PBE0 predicts that La2O2Te (I4/mmm, tetragonal) has a computed smallest direct gap of 3.793 eV.
r2SCAN meta-GGA gives Sn3S2Se (P-3m1) a lowest optical phonon at the zone centre (negative if imaginary) of -63.27 cm⁻¹.
PBE0 gives SnSO5 (Pnma, orthorhombic) (fixed TiSO5 cell) a computed smallest direct gap of 3.305 eV.
DFT (PBEsol) gives γ-Li3PO4 a computed smallest direct gap of 5.842 eV. Measurements on it find an optical gap of 8.37 eV (single crystal, 78 K, optical absorption edge at K = 100 cm-1).